DFT results

When Ba2SnPbO6 [No. 123] (-3% biaxial strain in the (100) plane) is calculated with PET-MAD-S 1.6 (machine-learned potential), the average volume per atom is 14.4 Å³/atom.
We ran LDA on T2-MgAl2C2 (-2.4% biaxial strain in the (11-20) plane, other dimensions held) (remark: doubtful) and found that its harmonic average of the effective mass of holes over crystal directions is 0.631 m0.
When CrMnV2O8 [C2/m] (-0.5% biaxial strain in the (001) plane) is calculated with PBE, the magnetic moment per atom is 0.58 μ_B/atom.
We ran EAM (force field) on FePdPtNi [No. 47] and found that its Hill shear modulus is 52.18 GPa and its VRH-averaged elastic modulus E is 143.7 GPa.
We ran PBEsol on ordered In0.75Al0.25P0.5As0.5 [No. 8] (+3% biaxial strain in the (100) plane) and found that its harmonic average of the effective mass of holes over crystal directions is 0.342 m0, its strain-induced change in total energy is 17.75 meV per atom and its average in-plane stress (tensile positive) is 3.754 GPa.
We ran PET-OMAD-S (machine-learned potential) on LiTi2N3 [Cmcm] and found that its lowest q = 0 optical phonon frequency ν_opt (minus sign if imaginary) is 204.1 cm^-1.
When Mn3PtZn4 [No. 65] (no spin) is calculated with PBEsol, the average volume per atom is 12.5 Å³/atom.
We ran PBEsol on Si3C2Ge [Cm] (+1.5% biaxial strain in the (001) plane) and found that its theoretical band-gap energy is 0.00 eV.
We ran PBEsol on MnS2 [Pnnm] (+1.5% uniaxial strain along [100], other dimensions held) and found that its mean nearest-neighbor separation is 2.214 Å, its shortest center-to-vertex distance in the S coordination polyhedron is 2.214 Å and its longest S bond length in the first coordination shell is 2.355 Å.
We ran r2SCAN on Ge2SiN4 [No. 122] (-2.25% biaxial strain in the (100) plane) and found that its lattice constant c is 6.466 Å, its mass per unit volume is 5.197 g/cm3, its mean nearest-neighbor separation is 1.759 Å, its shortest center-to-vertex distance in the Si coordination polyhedron is 1.725 Å, its longest Si bond length in the first coordination shell is 1.732 Å and its perpendicular strain ε⊥ along the (100) normal is 2.482 %.
When PdMg [R-3m] is calculated with PBE, the average volume per atom is 17.2 Å³/atom. When PdMg (Pm-3m) is measured, the volume is 15.19 Å³/atom (diffraction).
When Al6NP2As3 [No. 156] is calculated with MACE-MPA-0 (machine-learned potential) (remark: without LO-TO splitting), the highest phonon wavenumber at q = 0 (without LO–TO splitting) is 693 cm^-1.